Calculated properties

Crystal; Space group; System; Method; Remark; Result; measured
Sn2Ge2STe3; R3m; +1.5% (0001) biaxial strain; HSE06 hybrid DFT; -; calculated smallest direct gap 0.814 eV; -
Al3P2As; I-4m2; -; PET-OMAD-S+D3(BJ) (machine-learned potential); -; lowest optical phonon at the zone centre (negative if imaginary) 93.32 cm⁻¹; -
ordered Mg0.25Zn0.75Se; P-4m2; at the lattice parameters of MgZn3S4; r2SCAN meta-GGA; without LO-TO splitting; highest zone-center phonon frequency 399 cm⁻¹; -
silver aluminum selenide (AgAlSe2); Pmn2_1; -; MS1; -; volume 25.0 Å³ per atom; AgAlSe2 (I-42d): volume 23.83 Å³/atom (diffraction)
LiHTe; P2_1/m; -; MACE-MPA-0 (machine-learned potential); doubtful: it relaxed to a cell whose proportions differ from the given one's by over 8%; volume 20.3 Å³ per atom; -
SnCd3SeTe3; R3m; -; r2SCAN meta-GGA; -; lowest optical phonon at the zone centre (negative if imaginary) 27.03 cm⁻¹; -
Bi4SSe3Te2; R3m; -; HSE06+D3(BJ); -; volume 28.4 Å³ per atom; -
ZrTa; P4/nmm; -; DFT (PBEsol); -; "elastic constant C13 103.6 GPa; elastic constant C33 162.4 GPa; elastic constant C44 51.81 GPa; Drude plasma energy (mean over directions) 5.808 eV; Drude plasma energy (in the basal plane) 6.271 eV; Drude plasma energy (along c) 4.750 eV"; -
zinc-blende Si0.5Ge0.5; F-43m; -; r2SCAN meta-GGA; -; bulk modulus 85 GPa; -
ordered Na0.5Rb0.5O; Imm2; -; DFT (PBEsol); -; mean electron effective mass 0.69 electron masses; -
CaCuAl; P-62m; -; PET-OMat-S (machine-learned potential); -; volume 20.0 Å³ per atom; -
CoPdAgIn; Pmmm; -; r2SCAN meta-GGA; -; net magnetic moment 0.44 μB per atom; -